Simulation summary

Compound & Symmetry & Case & observed & Theory & Remark & Result \\
\hline
SrAg2GeS2Se2 & P1 & -2% biaxial strain in the (010) plane & - & r2SCAN meta-GGA & - & volume 24 Å³/atom \\
Y4Au4SiGe3 & Cm & -1.2% biaxial strain in the (010) plane & - & HSE06 hybrid DFT & - & density of states within about 0.4 eV of the Fermi level 0.262 states/eV per atom; energy relative to the unstrained cell 3.119 meV/atom; mean in-plane stress, positive in tension -2.086 GPa \\
HfZrO4 & P-4m2 & -1.2% biaxial strain in the (001) plane & Hf0.5Zr0.5O2 (ferroelectric orthorhombic, Pca21): static permittivity = 40 (film, 10 nm, C-V measurement) & DFT (PBEsol) & - & static permittivity 41 \\
Mg2CdZn2Te5 & I-4m2 & - & - & PET-MAD-S 1.6 (machine-learned potential) & - & bulk modulus 40 GPa \\
Sr2Mn4Si3Ge & Amm2 & at 8 GPa & - & DFT (PBEsol) & - & lattice constant a 5.521 Å; lattice constant b 5.518 Å; lattice constant c 10.44 Å; density 5.761 g/cm³; mean distance to the nearest neighbour 2.467 Å; shortest distance from Si to its first shell of neighbours 2.309 Å \\
V4IrNi3 & R-3m & - & - & MACE-MPA-0 (machine-learned potential) & - & energy of formation -0.1 eV/atom \\
Fe4NiGa2 & R-3m & +1.5% biaxial strain in the (0001) plane & - & DFT-LDA & - & density of states within about 0.2 eV of the Fermi level 0.488 states/eV per atom; spin polarisation near the Fermi level 12.01 %; largest spin moment on one atom 2.142 μB \\
CrMoP2 & P-6m2 & P-6m2 order with 6% unlike pairs & - & r2SCAN meta-GGA & - & density 6.526 g/cm³; mean distance to the nearest neighbour 2.375 Å; lattice constant a 3.166 Å; lattice constant c 24.60 Å \\
cubic RbCdF3 & Pm-3m & - & - & PBEsol+D3(BJ) & - & mean electron mass 0.42 m_e \\
In2Ga2P2AsSb & C2 & - & - & r2SCAN+rVV10 & doubtful: it includes the strain energy of another functional's geometry & energy of formation -0.3 eV/atom \\
TaNbCN & P-1 & - & - & r2SCAN meta-GGA & - & density of states within about 0.4 eV of the Fermi level 0.284 states/eV per atom \\
Te2SeSO8 & Cm & -0.5% uniaxial strain along [010] & - & r2SCAN meta-GGA & - & hole mass (harmonic mean over directions) 3.514 m_e; energy relative to the unstrained cell 0.332 meV/atom; uniaxial stress, positive in tension -1.167 GPa \\
ZrTaNi2Si4 & P4mm & - & - & PET-OMat-S (machine-learned potential) & - & bulk modulus 153 GPa \\
2H-WTe2 & - & +0.75% uniaxial strain along [11-20] & - & HLE17 & - & median energy of the optical transitions 3.147 eV \\
Bi2SbS4 & Imma & - & - & DFT-LDA & doubtful: it relaxed to a cell whose proportions differ from the given one's by over 8% & energy of formation -0.3 eV/atom \\
HfNbCoGe2 & C2/m & +2% biaxial strain in the (001) plane & - & DFT (PBEsol) & - & calculated band gap 0.0 eV \\
Cd4HgO5 & I4/m & - & - & SevenNet-0 (machine-learned potential) & - & lowest optical phonon at the zone centre (negative if imaginary) 74.04 cm⁻¹ \\
C3H5N3O8 & Cmc21 & at 4 GPa & - & HISS & doubtful & hole mass (harmonic mean over directions) 3.979 m_e \\
Nb3MoSe2Te6 & P3m1 & -1.5% uniaxial strain along [1-100] & - & rev-vdW-DF2 & - & volume 25 Å³/atom \\
Ti3Ga4 & Immm & - & - & PET-OMat-S (machine-learned potential) & - & volume 16 Å³/atom \\
Bi3RuAl2O9 & P-3m1 & - & - & DFT (PBEsol) & - & density of states within about 0.4 eV of the Fermi level 0.299 states/eV per atom; spin polarisation near the Fermi level -48.69 %; largest spin moment on one atom 0.638 μB \\
CClN & R3m & - & - & r2SCAN+D3(BJ) & - & bulk modulus 10 GPa \\
Pb4HgS5 & I4 & - & - & r2SCAN meta-GGA & - & hole mass (harmonic mean over directions) 0.335 m_e \\
CoCuAl & F-43m & - & - & DFT (PBEsol) & - & volume 14 Å³/atom \\
Si2C3 & C2/m & +2% uniaxial strain along [100] & - & GFN1-xTB (tight binding) & - & hole mass (harmonic mean over directions) 0.404 m_e; energy relative to the unstrained cell 3.524 meV/atom; uniaxial stress, positive in tension 3.981 GPa \\
θ-Al2O3 & C2/m & +2.4% uniaxial strain along [100] & - & BEEF-vdW & - & mean electron mass 0.38 m_e \\
HfHgGa2 & P4/mmm & - & - & r2SCAN meta-GGA & - & energy of formation -0.2 eV/atom \\
Pt4FeZn3 & I4/mmm & - & - & r2SCAN meta-GGA & - & energy of formation -0.6 eV/atom \\
CrWN2 & Pmm2 & - & - & r2SCAN meta-GGA & - & lattice constant a 2.756 Å; lattice constant b 2.787 Å; lattice constant c 4.804 Å; density 11.87 g/cm³; mean distance to the nearest neighbour 2.105 Å; shortest distance from W to its first shell of neighbours 2.115 Å \\
Cd4MgS4Te & Imm2 & - & - & DFT (PBEsol) & - & calculated band gap 0.6 eV \\
Y8Te3 & C2/m & +1% biaxial strain in the (100) plane & - & PET-OMAD-S (machine-learned potential) & - & energy relative to the unstrained cell 1.732 meV/atom; mean in-plane stress, positive in tension 0.948 GPa \\
Ag8Ni & I4/mmm & - & - & HSE06 hybrid DFT & - & density of states within about 0.2 eV of the Fermi level 0.250 states/eV per atom; shear modulus (Hill average) 31.17 GPa; Young's modulus (Hill average) 84.36 GPa; elastic constant C11 141.7 GPa; elastic constant C12 56.31 GPa; elastic constant C13 87.98 GPa \\